Within HSE06 hybrid DFT, layered hexagonal MoMgN$_2$ (sheared by +4.5% between the [11$\bar{2}$0] and [0001] axes) is found to have an absorption edge at α = 10 μm⁻¹ of 2.631 eV, an optical reflectivity at a wavelength of 589 nm of 30.64 %, a n(589 nm) of 3.480, an extinction coefficient at 589 nm of 0.001, a n(193 nm) of 3.179 and an extinction coefficient at 193 nm of 1.499. ordered MgS$_{0.25}$Se$_{0.5}$Te$_{0.25}$ (#5) was studied in N12, where its absorption edge at α = 10 μm⁻¹ equals 3.850 eV, its optical reflectivity at a wavelength of 589 nm equals 17.32 %, its n(589 nm) equals 2.426, its extinction coefficient at 589 nm equals 0.000, its n(193 nm) equals 2.139 and its extinction coefficient at 193 nm equals 1.901. ordered CsAl$_{0.5}$Ga$_{0.5}$C$_2$O$_6$ (#2) (+2% strain along [100], no Poisson relaxation) was studied in HSE06 hybrid DFT, where its absorption edge at α = 10 μm⁻¹ equals 7.108 eV, its optical reflectivity at a wavelength of 589 nm equals 5.462 %, its n(589 nm) equals 1.610, its extinction coefficient at 589 nm equals 0.000, its n(193 nm) equals 1.861 and its extinction coefficient at 193 nm equals 0.021. Bi$_2$Ge$_2$O$_7$ (#12) was studied in HSE06 hybrid DFT, where its absorption edge at α = 10 μm⁻¹ equals 4.610 eV, its optical reflectivity at a wavelength of 589 nm equals 12.29 %, its n(589 nm) equals 2.079, its extinction coefficient at 589 nm equals 0.000, its n(193 nm) equals 2.430 and its extinction coefficient at 193 nm equals 1.116. HgAg$_2$SiSe$_4$ (#31) was studied in HSE06 hybrid DFT, where its absorption edge at α = 10 μm⁻¹ equals 2.519 eV, its optical reflectivity at a wavelength of 589 nm equals 25.17 %, its n(589 nm) equals 2.981, its extinction coefficient at 589 nm equals 0.295, its n(193 nm) equals 2.237 and its extinction coefficient at 193 nm equals 1.551. Within r²SCAN+D3(BJ), SeO2 (P42/mbc) (+6.75% shear strain between [110] and [001]) is found to have an absorption edge at α = 10 μm⁻¹ of 4.406 eV, an optical reflectivity at a wavelength of 589 nm of 13.31 %, a n(589 nm) of 2.149, an extinction coefficient at 589 nm of 0.000, a n(193 nm) of 1.945 and an extinction coefficient at 193 nm of 1.264. When unstrained SeO2 (P42/mbc) is measured, the refractive index is 1.76 (at 589 nm). AuAgCl$_4$ (#12) (at the lattice parameters of AgAuBr$_4$) was studied in PBE0-1/3, where its absorption edge at α = 10 μm⁻¹ equals 3.736 eV, its optical reflectivity at a wavelength of 589 nm equals 9.023 %, its n(589 nm) equals 1.859, its extinction coefficient at 589 nm equals 0.000, its n(193 nm) equals 1.777 and its extinction coefficient at 193 nm equals 0.571. Within B3PW91, BeCu2GeS4 (Ama2) is found to have an absorption edge at α = 10 μm⁻¹ of 2.794 eV, an optical reflectivity at a wavelength of 589 nm of 22.74 %, a n(589 nm) of 2.823, an extinction coefficient at 589 nm of 0.000, a n(193 nm) of 3.008 and an extinction coefficient at 193 nm of 1.250. Within HSE06 hybrid DFT, SnCdAg$_2$Te$_4$ (#121) is found to have an absorption edge at α = 10 μm⁻¹ of 1.468 eV, an optical reflectivity at a wavelength of 589 nm of 27.78 %, a n(589 nm) of 2.870, an extinction coefficient at 589 nm of 0.958, a n(193 nm) of 1.635 and an extinction coefficient at 193 nm of 2.019. Within DFT (PBEsol), CdNaF$_3$ (#161) (+2% [11$\bar{2}$0] uniaxial strain) is found to have an absorption edge at α = 10 μm⁻¹ of 4.810 eV, an optical reflectivity at a wavelength of 589 nm of 4.421 %, a n(589 nm) of 1.532, an extinction coefficient at 589 nm of 0.000, a n(193 nm) of 1.605 and an extinction coefficient at 193 nm of 0.488. Within HSE06 hybrid DFT, Ruddlesden-Popper ZrBa$_2$O$_4$ is found to have an absorption edge at α = 10 μm⁻¹ of 5.722 eV, an optical reflectivity at a wavelength of 589 nm of 10.69 %, a n(589 nm) of 1.971, an extinction coefficient at 589 nm of 0.000, a n(193 nm) of 2.715 and an extinction coefficient at 193 nm of 0.506. Within r2SCAN meta-GGA, AgInTe2 (Pmc21) is found to have an absorption edge at α = 10 μm⁻¹ of 1.950 eV, an optical reflectivity at a wavelength of 589 nm of 29.67 %, a n(589 nm) of 3.276, an extinction coefficient at 589 nm of 0.589, a n(193 nm) of 1.395 and an extinction coefficient at 193 nm of 2.058. As measured, AgInTe2 (chalcopyrite, I-42d) has a refractive index of 3.4. TaLu$_2$LaO$_7$ (#63) ((001) biaxial strain, ε$_∥$ = +1.5%, ε$_⊥$ = 0) was studied in r²SCAN0, where its absorption edge at α = 10 μm⁻¹ equals 6.902 eV, its optical reflectivity at a wavelength of 589 nm equals 10.50 %, its n(589 nm) equals 1.959, its extinction coefficient at 589 nm equals 0.000, its n(193 nm) equals 2.429 and its extinction coefficient at 193 nm equals 0.004. ordered MgSn$_{0.5}$Si$_{0.5}$As$_2$ (#82) (-2% biaxial strain parallel to (100)) was studied in r2SCAN meta-GGA, where its absorption edge at α = 10 μm⁻¹ equals 2.230 eV, its optical reflectivity at a wavelength of 589 nm equals 35.16 %, its n(589 nm) equals 3.895, its extinction coefficient at 589 nm equals 0.260, its n(193 nm) equals 1.535 and its extinction coefficient at 193 nm equals 2.356. orthorhombic As2 Cs1 Mg3 P1 Zn1 (Pmm2, no. 25) was studied in HSE06 hybrid DFT, where its absorption edge at α = 10 μm⁻¹ equals 2.922 eV, its optical reflectivity at a wavelength of 589 nm equals 25.52 %, its n(589 nm) equals 3.037, its extinction coefficient at 589 nm equals 0.116, its n(193 nm) equals 1.304 and its extinction coefficient at 193 nm equals 2.214. Within DD-RSH-CAM, KCsTeF$_6$ (#149) (sheared by +3.6% between the [0001] and [11$\bar{2}$0] axes) is found to have an absorption edge at α = 10 μm⁻¹ of 8.531 eV, an optical reflectivity at a wavelength of 589 nm of 2.737 %, a n(589 nm) of 1.397, an extinction coefficient at 589 nm of 0.000, a n(193 nm) of 1.505 and an extinction coefficient at 193 nm of 0.000. Within HSE03, Cu$_2$Mg$_2$Ba$_3$As$_4$ (#164) is found to have an absorption edge at α = 10 μm⁻¹ of 1.873 eV, an optical reflectivity at a wavelength of 589 nm of 38.49 %, a n(589 nm) of 4.027, an extinction coefficient at 589 nm of 0.959, a n(193 nm) of 1.353 and an extinction coefficient at 193 nm of 2.171. Within r²SCAN+rVV10, PtSnSe$_4$ (#12) is found to have an absorption edge at α = 10 μm⁻¹ of 1.450 eV, an optical reflectivity at a wavelength of 589 nm of 42.45 %, a n(589 nm) of 3.960, an extinction coefficient at 589 nm of 1.710, a n(193 nm) of 1.881 and an extinction coefficient at 193 nm of 2.147. Within r²SCANh, pyrite-type GeN$_2$ (-3% [111] uniaxial strain) is found to have an absorption edge at α = 10 μm⁻¹ of 5.035 eV, an optical reflectivity at a wavelength of 589 nm of 17.90 %, a n(589 nm) of 2.466, an extinction coefficient at 589 nm of 0.000, a n(193 nm) of 3.150 and an extinction coefficient at 193 nm of 0.470. ordered In$_{0.8}$Al$_{0.2}$P$_{0.8}$Sb$_{0.2}$ (#44) (-1.5% biaxial strain parallel to (001)) was studied in r2SCAN meta-GGA, where its absorption edge at α = 10 μm⁻¹ equals 2.404 eV, its optical reflectivity at a wavelength of 589 nm equals 32.04 %, its n(589 nm) equals 3.582, its n(193 nm) equals 1.242 and its extinction coefficient at 193 nm equals 2.498. MgLiCuSnSTe3 (P1) was studied in r2SCAN meta-GGA, where its absorption edge at α = 10 μm⁻¹ equals 1.515 eV, its optical reflectivity at a wavelength of 589 nm equals 23.57 %, its n(589 nm) equals 2.651, its extinction coefficient at 589 nm equals 0.738, its n(193 nm) equals 1.793 and its extinction coefficient at 193 nm equals 2.065. Cd4Hf3SnO12 (P-1) (+3% uniaxial strain along [001]) was studied in TPSS, where its absorption edge at α = 10 μm⁻¹ equals 3.660 eV, its optical reflectivity at a wavelength of 589 nm equals 16.07 %, its n(589 nm) equals 2.338, its extinction coefficient at 589 nm equals 0.001, its n(193 nm) equals 2.384 and its extinction coefficient at 193 nm equals 1.353. Within DD-r²SCANH, ZnPbMg$_2$Se$_4$ (#6) is found to have an absorption edge at α = 10 μm⁻¹ of 3.104 eV, an optical reflectivity at a wavelength of 589 nm of 20.33 %, a n(589 nm) of 2.642, an extinction coefficient at 589 nm of 0.000, a n(193 nm) of 2.108 and an extinction coefficient at 193 nm of 1.762. Within TASK, PbS (#139) (remark: doubtful) is found to have an absorption edge at α = 10 μm⁻¹ of 2.550 eV and an extinction coefficient at 589 nm of 0.251. Within DFT-LDA, Zn8SeTe7 (Pmm2) (+3.6% shear strain between [100] and [001]) is found to have an absorption edge at α = 10 μm⁻¹ of 2.224 eV, an optical reflectivity at a wavelength of 589 nm of 32.89 %, a n(589 nm) of 3.651, an extinction coefficient at 589 nm of 0.360 and a n(193 nm) of 1.374. Within DFT (PBEsol), SiO$_2$ (#182) (-2.4% strain along [11$\bar{2}$0], no Poisson relaxation) is found to have an absorption edge at α = 10 μm⁻¹ of 7.701 eV, an optical reflectivity at a wavelength of 589 nm of 4.158 %, a n(589 nm) of 1.512, an extinction coefficient at 589 nm of 0.000, a n(193 nm) of 1.690 and an extinction coefficient at 193 nm of 0.003. As measured, unstrained SiO2 (quartz, P3121) has a refractive index of 1.553 (at 589.3 nm, 293 K). monoclinic BaCaGeS4 (P21/m) was studied in HSE06 hybrid DFT, where its absorption edge at α = 10 μm⁻¹ equals 4.576 eV, its optical reflectivity at a wavelength of 589 nm equals 14.95 %, its n(589 nm) equals 2.261, its extinction coefficient at 589 nm equals 0.000, its n(193 nm) equals 2.800 and its extinction coefficient at 193 nm equals 1.319. PdTeO3 (P21/m) (+2% biaxial strain in the (001) plane) was studied in HSE06 hybrid DFT, where its absorption edge at α = 10 μm⁻¹ equals 3.375 eV, its optical reflectivity at a wavelength of 589 nm equals 16.40 %, its n(589 nm) equals 2.361, its extinction coefficient at 589 nm equals 0.000, its n(193 nm) equals 2.040 and its extinction coefficient at 193 nm equals 1.159. Within r²SCAN+D3(BJ), SnS2 (P-6m2) is found to have an absorption edge at α = 10 μm⁻¹ of 2.025 eV, an optical reflectivity at a wavelength of 589 nm of 29.65 %, a n(589 nm) of 3.276, a n(193 nm) of 2.552 and an extinction coefficient at 193 nm of 2.325. Experiment gives SnS2 (P-3m1) a refractive index of 2.16 (along c). SrO (#194) (-1% biaxial strain parallel to (11$\bar{2}$0)) was studied in HSE06 hybrid DFT, where its absorption edge at α = 10 μm⁻¹ equals 5.322 eV, its optical reflectivity at a wavelength of 589 nm equals 9.030 %, its n(589 nm) equals 1.859, its extinction coefficient at 589 nm equals 0.000, its n(193 nm) equals 2.241 and its extinction coefficient at 193 nm equals 0.325. When unstrained SrO (Fm-3m) is measured, the refractive index is 1.8695 (at 600 nm). CsSrBi (P4/nmm) (at 3 GPa) was studied in HSEsol, where its absorption edge at α = 10 μm⁻¹ equals 2.247 eV, its optical reflectivity at a wavelength of 589 nm equals 29.87 %, its n(589 nm) equals 3.385, its extinction coefficient at 589 nm equals 0.281, its n(193 nm) equals 1.152 and its extinction coefficient at 193 nm equals 1.220. Cs4Cu2PBi (Amm2) was studied in r2SCAN meta-GGA, where its absorption edge at α = 10 μm⁻¹ equals 1.821 eV, its optical reflectivity at a wavelength of 589 nm equals 31.06 %, its n(589 nm) equals 3.304, its extinction coefficient at 589 nm equals 0.802, its n(193 nm) equals 1.054 and its extinction coefficient at 193 nm equals 1.061.